Calculated properties

- cubic zirconia: HSEsol theoretical band gap 5.0 eV [experiment: band gap = 5.8 eV (cubic fluorite, indirect)]
- ilmenite-type zinc metastannate (R3̄, no. 148), +3% biaxial strain in the (0001) plane: PBE volume 12 Å³/atom
- silver bismuth sulfide (R3̄m, no. 166), +3.6% uniaxial strain along [11-20], other dimensions held: PBEsol energy relative to the unstrained cell 9.069 meV/atom, uniaxial stress, positive in tension 3.715 GPa
- thortveitite-type erbium disilicate: HSE06 theoretical band gap 6.3 eV
- diamond cubic tin: PBEsol volume 35 Å³/atom [experiment: volume = 34.19 Å³/atom (diffraction)]
- AlGa₅P₄As₂ (P3m1, no. 156): PET-OMat-S (machine-learned potential) shear modulus (Hill average) 40.43 GPa, Young's modulus (Hill average) 99.92 GPa, elastic constant C11 120.7 GPa, elastic constant C12 35.06 GPa, elastic constant C13 27.93 GPa, elastic constant C33 144.8 GPa
- In6AlP3Sb4 (R3m): r²SCAN (remark: doubtful: it includes the strain energy of another functional's geometry) formation energy -0.2 eV/atom
- molybdenum disulfide, 2D sheet, +0.8% uniaxial strain in its plane, at right angles to a shortest lattice vector: HSE06 electron affinity 4.2 eV
- TiZr₂HfN₄ (Cmme, no. 67): LDA density of states within about 0.4 eV of the Fermi level 0.351 states/eV per atom
- WNb₂TaO₈ (P1̄, no. 2), -2% uniaxial strain along [010]: PBEsol theoretical band gap 0.0 eV
- AlB₅N₄Sb₂ (P3m1, no. 156): rVV10 volume 13 Å³/atom
- inverse perovskite PbCa₃O: revPBE+D3(BJ) formation energy -1.7 eV/atom
- Fe₂ScLaO₆ (R32, no. 155): PET-OMat-S (machine-learned potential) volume 12 Å³/atom
- ScGa₂N₃ (P6₃mc, no. 186), on the lattice of Ga2AlN3: PBE (remark: without LO-TO splitting) highest zone-center phonon 786 cm-1
- AlGa₂As₃ (P3m1, no. 156), on the lattice of In2AlAs3: PBEsol lowest optical phonon at the zone centre (negative if imaginary) 58.83 cm⁻¹
- chalcopyrite AgInS2 (I-42d), -3% biaxial strain in the (110) plane, other dimensions held: HSE06@PBE theoretical smallest direct gap 1.496 eV [experiment: unstrained AgInS2 (chalcopyrite, I-42d): band gap = 1.87 eV (300 K)]
- GaCo₂Nb (P4/mmm, no. 123): PBE volume 13 Å³/atom [experiment: GaCo2Nb (Fm-3m): volume = 13.17 Å³/atom (diffraction)]
- ScCuSiO₄ (I2₁2₁2₁, no. 24), at 3 GPa: MACE-MPA-0 (machine-learned potential) volume 12 Å³/atom
- orthorhombic platinum silicide (Pnma, no. 62), -1.2% biaxial strain in the (001) plane: PET-OMat-S (machine-learned potential) energy relative to the unstrained cell 4.041 meV/atom, mean in-plane stress, positive in tension -3.608 GPa
- delafossite RhCuO₂ (R3̄m, no. 166), -1.6% uniaxial strain along [1-100]: optB88-vdW theoretical smallest direct gap 1.066 eV
- ordered MoSe₀.₂₅Te₁.₇₅ (Pm, no. 6): LDA theoretical smallest direct gap 0.786 eV
- TeSeMoO9 (Amm2): MACE-MPA-0 (machine-learned potential) (remark: without LO-TO splitting) highest zone-center phonon 810 cm-1
- InGaAlP3 (P3m1): GFN1-xTB (tight binding) shear modulus (Hill average) 33.06 GPa, Young's modulus (Hill average) 85.87 GPa, elastic constant C11 119.1 GPa, elastic constant C12 48.63 GPa, elastic constant C13 42.43 GPa, elastic constant C33 135.8 GPa
- In₄Te₂SeS, 2D sheet: r²SCAN (remark: doubtful) ionization potential 5.6 eV